crystal  symmetry  case  method  remark  result  expt.
PdNi$_5$ (11$\bar{2}$0) surface  P$\bar{6}$m2  7.6 Å film  N12  -  average DOS within approximately ±0.2 eV of the Fermi level 1.659 states/eV per atom; spin polarization ratio near the Fermi energy -77.36 %; maximum site-projected spin moment 0.751 Bohr magnetons  -
Nb2O2F3  C2/c  (001) surface, 5.4 Å film  DFT (r2SCAN)  -  average DOS within approximately ±0.2 eV of the Fermi level 0.345 states/eV per atom  -
Ru$_4$Ni (010) surface  Immm  7.4 Å film  HISS  -  average DOS within approximately ±0.2 eV of the Fermi level 0.829 states/eV per atom  -
Pt$_3$Ag$_2$ (110) surface  I4/mmm  3.9 Å film  DFT (r2SCAN)  doubtful  average DOS within approximately ±0.2 eV of the Fermi level 1.074 states/eV per atom  -
TiAuAl  -  (11$\bar{2}$0) slab, about 11 Å thick, with In for the outermost Al  v2-sregTM  -  average DOS within approximately ±0.2 eV of the Fermi level 1.006 states/eV per atom  -
CaMgIn (100) surface  P4/nmm  8.9 Å film  BEEF-vdW  -  average DOS within approximately ±0.2 eV of the Fermi level 0.643 states/eV per atom  -
TaNi2Ga  Fm-3m  (110) surface, 4.2 Å film  DFT (r2SCAN)  -  average DOS within approximately ±0.2 eV of the Fermi level 0.546 states/eV per atom  -
Hf$_2$RuRh (110) surface  Fm$\bar{3}$m  9.1 Å film  r²SCAN+rVV10+SOC  -  average DOS within approximately ±0.2 eV of the Fermi level 0.501 states/eV per atom  -
YbNi$_4$P$_2$ (001) surface  P4$_2$/mnm  3.5 Å film  DFT-PBEsol  -  average DOS within approximately ±0.2 eV of the Fermi level 1.654 states/eV per atom  -
tetragonal Heusler Rh$_2$CoSb  -  -  SCAN+rVV10  -  average DOS within approximately ±0.2 eV of the Fermi level 0.306 states/eV per atom; ⟨v$_F$⟩ 6.486 10⁵ m/s; spin polarization ratio near the Fermi energy 5.11 %; maximum site-projected spin moment 2.001 Bohr magnetons  ordered moment = 1.95 μB (single crystal, for Co, 25 K, XMCD sum rules)
SrZn2InGa  I4mm  (100) surface, 6.6 Å film  r²SCAN+SOC  doubtful  average DOS within approximately ±0.2 eV of the Fermi level 0.446 states/eV per atom  -
MoPAs  C2/m  -  DFT-PBEsol  -  average DOS within approximately ±0.2 eV of the Fermi level 0.247 states/eV per atom; arithmetic mean of the Voigt and Reuss shear moduli 111.8 GPa; isotropic Young's modulus in the Voigt–Reuss–Hill (VRH) scheme 277.2 GPa; ν$_{VRH}$ 0.240; polycrystalline longitudinal elastic wave velocity v$_l$ 6.699 km s⁻¹; polycrystalline shear wave velocity 3.918 km s⁻¹  -
LiMgPtSb  F-43m  (110) surface, 6.9 Å film  rMS-RPBEl  -  average DOS within approximately ±0.2 eV of the Fermi level 0.245 states/eV per atom  -
LuNi (010) surface  Pnma  4.0 Å film  DFT (r2SCAN)  -  average DOS within approximately ±0.2 eV of the Fermi level 0.466 states/eV per atom  -
Zr$_2$PtSi$_2$  P4/mbm  -  DFT-PBEsol  -  average DOS within approximately ±0.2 eV of the Fermi level 0.475 states/eV per atom; arithmetic mean of the Voigt and Reuss shear moduli 94.66 GPa; isotropic Young's modulus in the Voigt–Reuss–Hill (VRH) scheme 241.2 GPa; C11 295.4 GPa; C12 116.3 GPa; C13 136.9 GPa  -
Ta5Fe  P4/mmm  -  vdW-DF-cx  -  average DOS within approximately ±0.2 eV of the Fermi level 0.824 states/eV per atom; spin polarization ratio near the Fermi energy 5.40 %; maximum site-projected spin moment 0.761 Bohr magnetons  -